Computed values

| Compound | Space group | Case | Method | Remark | Result | experimental value |
|---|---|---|---|---|---|---|
| Rb2Ca2SbBi | P4mm | - | SevenNet-0 (machine-learned potential) | doubtful: it relaxed to a cell whose proportions differ from the given one's by over 8% | elastic constant C44 7.71 GPa; ν (Hill average) 0.302; polycrystalline longitudinal sound velocity 2.697 km s⁻¹; transverse elastic wave velocity in the polycrystal 1.438 km s⁻¹; Debye temperature from elastic wave velocities 136.1 K | - |
| La2PtAl3 | R-3m | at 0.5 GPa | PET-MAD-S 1.6 (machine-learned potential) | - | wavenumber of the lowest-lying optical phonon at the Brillouin zone centre (negative if imaginary) 75.14 1/cm | - |
| AgZn2AlO4 | I-42m | - | DFT-HSE06 | - | formation energy -1.71 eV atom⁻¹ | - |
| YScAuAg | F-43m | - | rSCAN | - | D(E) averaged from about 0.2 eV below to about 0.2 eV above EF 0.639 states/eV per atom; average electron speed at the Fermi level 4.631 10⁵ m/s | - |
| YZn5 | F-43m | - | DFT-PBEsol | - | mean atomic volume 16.6 Å³ per atom | YZn5 (P6/mmm): volume 17.00 Å³/atom (diffraction) |
| Ba4CaTe5 | I4/mmm | on the lattice of Sr4CaTe5 | DFT-HSE06 | - | theoretical band gap 1.88 eV | - |
| ordered SnSe1.75S0.25 | R3m | - | rVV10 | - | mean atomic volume 27.1 Å³ per atom | - |
| MgSc2GeO6 | R-3 | - | DFT-r2SCAN | - | wavenumber of the lowest-lying optical phonon at the Brillouin zone centre (negative if imaginary) 227.6 1/cm; average κL at 300 K 11.04 W/mK; 300 K lattice thermal conductivity (LTC) transverse to the c axis 11.77 W/mK; c-axis lattice thermal conductivity at 300 K 9.579 W/mK; average lattice thermal conductivity of the isotopically pure crystal at 300 K 11.12 W/mK | - |
| MnCo | Pmma | - | DFT-r2SCAN | - | D(E) averaged from about 0.4 eV below to about 0.4 eV above EF 0.766 states/eV per atom; DOS spin polarization near EF -30.85 %; largest local magnetic moment (spin contribution) 3.715 μB | - |
| NaInPbO4 | I-4 | - | TASK | - | hole effective mass mh* harmonically averaged over directions 1.669 mₑ | - |
| Cs4TlI4Cl | I4 | -0.8% uniaxial strain along [100] | PET-OMAD-S (machine-learned potential) | - | mean atomic volume 50.2 Å³ per atom | - |
| Ga2AlBN4 | P-42m | +1.5% biaxial strain in the (001) plane, other dimensions held | DFT-PBEsol | - | strain-induced change in total energy 6.529 meV/atom; average in-plane stress (tensile positive) 7.293 GPa | - |
| HfAsP | P4/nmm | - | PET-OMat-S (machine-learned potential) | - | elastic constant C44 30.24 GPa; ν (Hill average) 0.309; polycrystalline longitudinal sound velocity 4.370 km s⁻¹; transverse elastic wave velocity in the polycrystal 2.296 km s⁻¹; Debye temperature from elastic wave velocities 294.3 K | - |
| Be2CdHgTe4 | I-4 | - | DFT-r2SCAN | - | wavenumber of the lowest-lying optical phonon at the Brillouin zone centre (negative if imaginary) 40.38 1/cm | - |
| Mo3Cu | Cmmm | on the lattice of V3Cu | DFT (LDA) | - | theoretical band gap 0.00 eV | - |
| Mg3Sn2Se5 | R-3m | on the lattice of Mg3Zn2Se5 | DFT-HSE06 | - | theoretical band gap 0.21 eV | - |
| Nb2MoAl | Ama2 | - | DFT-PBEsol | - | D(E) averaged from about 0.2 eV below to about 0.2 eV above EF 1.225 states/eV per atom | - |
| fluorite-type NiSi2 | - | - | DFT-r2SCAN | - | lattice constant a 5.386 Å; density ρ 4.883 g/cm3; mean nearest-neighbor separation 2.332 Å; shortest Si–neighbor distance in the first coordination shell 2.332 Å; distance from silicon to the furthest atom in its first coordination sphere 2.332 Å | a = 5.406 Å (cubic Fm-3m, diffraction), density 4.859 g/cm³ (C1, X-ray) |
| MgHgZnS3 | Pmm2 | - | DFT-r2SCAN | - | hole effective mass mh* harmonically averaged over directions 0.520 mₑ | - |
| ZnAl2SnAs4 | I-42m | - | DFT-PBEsol | without LO-TO splitting | highest-frequency Γ mode without LO–TO splitting 355 1/cm | - |
| Ca4Co2NiPtN4 | Fmmm | - | DFT-r2SCAN | - | formation energy -0.71 eV atom⁻¹ | - |
| LuMo2Si2 | I4/mmm | - | PET-OMat-S (machine-learned potential) | - | formation energy -0.47 eV atom⁻¹ | - |
| CsInS2 | C2/c | - | DFT-r2SCAN | - | mean atomic volume 35.4 Å³ per atom | - |
| CsCdSb | P4/nmm | - | DFT-HSE06 | - | theoretical band gap 0.00 eV | - |